{"compound": "SnGe", "space_group": "I-4m2, tetragonal", "system": "+1% isotropic strain within the (110) plane", "method": "LDA", "D(E) averaged from about 0.2 eV below to about 0.2 eV above E_F [states/eV per atom]": 0.417, "average band velocity magnitude at E_F [10⁵ m/s]": 12.76, "energy difference ΔE with respect to the unstrained lattice [meV/atom]": 1.959, "average in-plane stress (tensile positive) [GPa]": 1.280}
{"compound": "hcp Mg", "space_group": "P63/mmc", "system": "-1.6% biaxial strain in the (11-20) plane", "method": "vdW-DF-cx", "D(E) averaged from about 0.2 eV below to about 0.2 eV above E_F [states/eV per atom]": 0.369, "energy difference ΔE with respect to the unstrained lattice [meV/atom]": 3.519, "average in-plane stress (tensile positive) [GPa]": -1.486}
{"compound": "CuNi", "space_group": "P4/nmm, tetragonal", "method": "r²SCAN", "D(E) averaged from about 0.2 eV below to about 0.2 eV above E_F [states/eV per atom]": 0.802, "average band velocity magnitude at E_F [10⁵ m/s]": 3.356, "electron spin polarization in an energy window around E_F [%]": -63.01, "largest atomic spin magnetic moment [μ_B]": 0.641}
{"compound": "MoVTa2C2", "space_group": "P3m1, trigonal", "method": "WC", "D(E) averaged from about 0.2 eV below to about 0.2 eV above E_F [states/eV per atom]": 0.433}
{"compound": "HfMoN2", "space_group": "P-6m2", "method": "GGA-PBEsol", "D(E) averaged from about 0.2 eV below to about 0.2 eV above E_F [states/eV per atom]": 0.610, "average band velocity magnitude at E_F [10⁵ m/s]": 2.972}
{"compound": "Hf4N3", "space_group": "I4/mmm, tetragonal", "system": "biaxially strained by +1% in the (001) plane, cell otherwise fixed", "method": "GGA-PBEsol", "D(E) averaged from about 0.2 eV below to about 0.2 eV above E_F [states/eV per atom]": 0.446, "energy difference ΔE with respect to the unstrained lattice [meV/atom]": 4.647, "average in-plane stress (tensile positive) [GPa]": 5.551}
{"compound": "PtNi", "space_group": "R-3m, rhombohedral", "method": "GGA-PBE", "D(E) averaged from about 0.2 eV below to about 0.2 eV above E_F [states/eV per atom]": 1.471, "average band velocity magnitude at E_F [10⁵ m/s]": 3.256, "electron spin polarization in an energy window around E_F [%]": -66.09, "largest atomic spin magnetic moment [μ_B]": 0.778, "expt.": "Ni0.5Pt0.5 (alloy, Fm-3m): ordered moment 0.28 μB (for Ni, magnetic diffuse neutron scattering)"}
{"compound": "MoAl2", "space_group": "P-3m1, trigonal", "method": "GGA-PBEsol", "D(E) averaged from about 0.2 eV below to about 0.2 eV above E_F [states/eV per atom]": 0.567, "average band velocity magnitude at E_F [10⁵ m/s]": 4.277}
{"compound": "Al2In", "space_group": "I4/mmm, tetragonal", "system": "under an applied pressure of 8 GPa", "method": "GGA-PBE", "D(E) averaged from about 0.2 eV below to about 0.2 eV above E_F [states/eV per atom]": 0.407}
{"compound": "NiPt3Si4", "space_group": "Pm, monoclinic", "system": "biaxially strained by -1.5% in the (001) plane, cell otherwise fixed", "method": "GGA-PBE", "D(E) averaged from about 0.2 eV below to about 0.2 eV above E_F [states/eV per atom]": 0.288, "energy difference ΔE with respect to the unstrained lattice [meV/atom]": 8.487, "average in-plane stress (tensile positive) [GPa]": -6.376}
{"compound": "AlGaMn4C2", "space_group": "P-6m2, hexagonal", "method": "GGA-PBE", "D(E) averaged from about 0.2 eV below to about 0.2 eV above E_F [states/eV per atom]": 0.599, "electron spin polarization in an energy window around E_F [%]": -15.59, "largest atomic spin magnetic moment [μ_B]": 1.816}
{"compound": "NiFeB", "space_group": "Fmmm, orthorhombic", "method": "LDA (VWN)", "D(E) averaged from about 0.2 eV below to about 0.2 eV above E_F [states/eV per atom]": 0.955, "electron spin polarization in an energy window around E_F [%]": -15.52, "largest atomic spin magnetic moment [μ_B]": 1.248}